{"compound": "orthorhombic HfPb₂O₆", "space_group": "Pnnm", "method": "HSE06", "volume [Å³/atom]": 13.4}
{"compound": "Ti3Rh3SiP2", "space_group": "P-62m", "method": "r2SCAN+rVV10", "volume [Å³/atom]": 13.8}
{"compound": "cubic Zn₃Co₂₀B₆", "space_group": "Fm3̄m", "method": "r2SCAN", "volume [Å³/atom]": 9.8}
{"compound": "monoclinic Pt₇Fe₃", "space_group": "C2/m", "method": "r2SCAN", "volume [Å³/atom]": 14.6}
{"compound": "triclinic OF₈S", "space_group": "P1", "method": "r2SCAN+rVV10", "volume [Å³/atom]": 12.7}
{"compound": "cubic WSrO₄", "space_group": "Ia3̄d", "method": "r2SCAN+U", "volume [Å³/atom]": 17.0}
{"compound": "RbK2InBi2", "space_group": "Ibam", "method": "r2SCAN+rVV10", "volume [Å³/atom]": 43.2}
{"compound": "Hf3Ti7O20", "space_group": "P2/c", "method": "HSEsol", "volume [Å³/atom]": 10.2}
{"compound": "trigonal MgAg₂Te₂", "space_group": "P3̄m1", "method": "r2SCAN+rVV10", "volume [Å³/atom]": 24.8}
{"compound": "trigonal GaSeCl", "space_group": "P3m1", "method": "r2SCAN+rVV10", "volume [Å³/atom]": 25.7}
{"compound": "RbK3Ta4O12", "space_group": "P4/mmm", "method": "r2SCAN", "volume [Å³/atom]": 12.8}
{"compound": "CaNiH3", "space_group": "Pm-3m", "method": "r2SCAN", "volume [Å³/atom]": 8.6, "experimental value": "volume 8.96 Å³/atom (diffraction)"}
{"compound": "cubic Au", "space_group": "I4̄3d", "method": "r2SCAN", "volume [Å³/atom]": 17.8, "experimental value": "Au (Fm-3m): volume 16.96 Å³/atom (diffraction)"}
{"compound": "monoclinic Ni₄LiO₅", "space_group": "C2/m", "method": "r2SCAN", "volume [Å³/atom]": 8.8}
{"compound": "rhombohedral W₄ZrY₇N₁₆", "space_group": "R3̄m", "method": "r2SCAN", "volume [Å³/atom]": 14.0}
{"compound": "triclinic CsB₁₂N₁₅", "space_group": "P1", "method": "r2SCAN", "volume [Å³/atom]": 11.8}